Computed values

gallium aluminum antimonide GaAl2Sb3 [Imm2], (010) face, thickness t = 6.5 Å; DFT-LDA; theoretical electronic band gap: 0.00 eV
Co-Fe compound CoFe [Pm-3m], (110) face, thickness t = 15.6 Å; DFT-LDA; ⟨d_NN⟩: 2.369 angstrom; vertical distance between the film's topmost and bottommost nuclei: 13.75 angstrom; minimum distance between any two atoms: 2.302 angstrom
barium copper arsenide BaCu2As2 [I4/mmm], (100) face, thickness t = 8.4 Å; DFT (PBEsol); ⟨d_NN⟩: 2.556 angstrom; vertical distance between the film's topmost and bottommost nuclei: 6.709 angstrom; minimum distance between any two atoms: 2.350 angstrom
Ta2WMo2 [Fmmm], (010) surface, 6.9 Å film; DFT (PBEsol); work function Φ: 4.84 eV
InGaPAs [P3m1], (11-20) surface, 4.1 Å film; PET-OMat-S (machine-learned potential); surface formation energy: 0.42 J/m²
Hf-Cd compound HfCd, (110)-oriented film, t_film ≈ 9 Å, surface ∥ parent {100}_cubic, outermost Cd → Ga; DFT (PBE); work function Φ: 3.83 eV
HfSnO4 [Cmmm], (100) surface, 10.3 Å film; DFT (PBE); electron affinity χ: 6.23 eV
MnBi2Se2Te2 [R3m]; PBE+D3(BJ); atomic volume: 27.8 Å³ per atom
AlGaN2 [R-3m], neutral Al-on-Ga antisite, 28-atom cell; DFT-LDA; theoretical maximum bandgap in the neighbourhood of the Fermi energy: 2.061 eV; theoretical ε(lowest unoccupied) − ε(highest occupied): 2.061 eV
titanium(IV) oxide(B) [C2/m], (110) face, thickness t = 10.7 Å; DFT (PBEsol); electron affinity χ: 4.54 eV [experimental value: TiO2 (phase not stated): electron affinity = 4.8 eV (single crystal, (110) face, derived from measured work function minus bulk Fermi level depth, UPS and conductivity)]
Ca3S2Se [P-6m2], (11-20) face, thickness t = 8.0 Å; r2SCAN meta-GGA; ⟨d_NN⟩: 2.730 angstrom; vertical distance between the film's topmost and bottommost nuclei: 6.415 angstrom; minimum distance between any two atoms: 2.677 angstrom
SiC3O8 [C2]; DFT (PBEsol); longitudinal sound velocity v_l (polycrystalline): 8.256 km s⁻¹; v_t (polycrystal): 5.422 km s⁻¹; Debye temperature from elastic constants: 861.8 K
w-boron nitride; DFT (PBE); atomic volume: 6.0 Å³ per atom [experimental value: BN (F-43m): volume = 5.91 Å³/atom (diffraction)]
Nb2CN [Imm2], (100) face, thickness t = 6.0 Å; DFT (PBEsol); work function Φ: 3.64 eV
Bi2S3 (bismuth sulphide) [R-3m]; rev-vdW-DF2 (remark: doubtful: it includes the strain energy of another functional's geometry); formation enthalpy: -0.48 eV per atom [experimental value: Bi2S3 (Pnma): formation enthalpy = -143 kJ/mol (298 K)]
ordered Sc0.5Al0.5N [P4/mmm], neutral scandium vacancy (VSc), 64-atom supercell, referenced to the pure elements; r2SCAN+rVV10; E_f: 9.70 eV